cadmium mercury zinc selenide CdHgZnSe3 in P3m1, #156 by PBEsol+D3 (remark: doubtful: it includes the strain energy of another functional's geometry) → enthalpy of formation -0.42 eV/atom
InGaS2 in P4/mmm by PBEsol (remark: doubtful) → avg. Fermi velocity vF 8.099 10⁵ m/s
hafnium zirconium selenide Hf2ZrSe6 in P-3m1, #164 by r²SCAN+rVV10 → computed VBM–CBM gap 0.67 eV
ordered ZnS0.6Te0.4 in C2, #5, +3% uniaxial strain along [010] by Stillinger-Weber (force field) → volume 23.5 A^3/atom
copper vanadium sulfide CuV2S4 in Fd-3m, #227, at 1.5 GPa by LDA → magnetic moment 0.00 μB/atom
InTe, sheet, on the lattice of InSe by PBEsol → lowest optical phonon frequency at Γ (imaginary shown as negative) 30.66 cm^-1
ordered W0.5Mo0.5S2 in C2/m, #12, at 3 GPa by PBE+D3(BJ) → volume 16.6 A^3/atom
K3NaCu4Mo4N8 in I-4m2, at 1.5 GPa by PBE → lattice parameter a 7.271 Å, unit-cell parameter c 12.21 Å, density 4.582 g/cm^3, ⟨dNN⟩ 2.150 Å, minimum first-shell distance around N 1.962 Å, longest N–X distance (X = first-shell neighbor) 2.149 Å
Pd3P2S8 in P-3m1, #164, +3% uniaxial strain along [1-100], other dimensions held by GLLB-SC → computed VBM–CBM gap 2.53 eV [measured: unstrained Pd3P2S8 (P-3m1): band gap 2.2 eV]
ordered Hf0.5Ti0.5Si2 in Amm2, #38, -1.2% biaxial strain in the (010) plane by MACE-MPA-0 (machine-learned potential) → ΔE vs. the undeformed cell 4.138 meV per atom, half-trace of the in-plane stress tensor (compression negative) -3.707 GPa
w-BN in P63mc, #186, -1.5% uniaxial strain along [0001] by LDA (remark: without LO-TO splitting) → highest optical phonon frequency at Γ 1147 cm^-1 [measured: unstrained BN (hexagonal, AA' stacking, P63/mmc): highest zone-centre phonon 1366 cm⁻¹ (Raman spectroscopy)]
Pb2SbBr in P3m1, #156 by PBEsol → elastic modulus C11 38.36 GPa, elastic modulus C12 18.31 GPa, elastic modulus C13 19.33 GPa, elastic modulus C33 32.78 GPa, elastic modulus C44 -3.87 GPa